First-principles data

TlLaS₂ (P2/m, #10) (ordered P2/m structure with 67% unlike-atom pairs) was studied in r²SCAN, where its volume equals 27.1 Å³ per atom.

Within PBEsol, Na3Mn2BiO6 (C2) is found to have a volume of 12.2 Å³ per atom.

GaNiGe₂O₆ (R3, #146) was studied in TM, where its net magnetic moment equals 0.18 μB per atom.

AlFeGe (P4/nmm, #129) was studied in HSE06, where its formation energy equals 0.13 eV per atom.

Sc2InN (R-3m) (-1% uniaxial strain along [0001]) was studied in r²SCAN, where its mean transverse strain equals 0.180 %.

Sn₅Ge₃O₈ (I4mm, #107) was studied in PBEsol, where its mean electron effective mass equals 0.25 electron masses.

In experiments on CuS2C2O6F6 (P-1), the volume is 13.02 Å³/atom (diffraction). Within LDA, CuS2C2O6F6 (P-1) (remark: doubtful) is found to have a volume of 11.2 Å³ per atom.

Zr₂Ti₂S₇Se (P3m1, #156) was studied in r²SCAN+D3(BJ), where its median energy of the optical transitions equals 2.739 eV.

Within r²SCAN+D3(BJ), Sn₃S₂Se₄ (P3m1, #156) is found to have a calculated smallest direct gap of 1.305 eV.

Within MACE-MPA-0 (machine-learned potential), W₅Cr₂ (C2/m, #12) is found to have a formation energy of 0.06 eV per atom.

Within SCAN0, C₄Cl₆ (C2/m, #12) is found to have a calculated band gap of 6.55 eV.

Within r²SCAN, Ag₂ScMg (P4/mmm, #123) is found to have a density of 6.199 g/cm³, a mean distance to the nearest neighbour of 2.909 Å, a lattice constant a of 3.359 Å, a lattice constant c of 6.767 Å and a mean distance from the Sc site to its 14 nearest neighbours of 3.117 Å.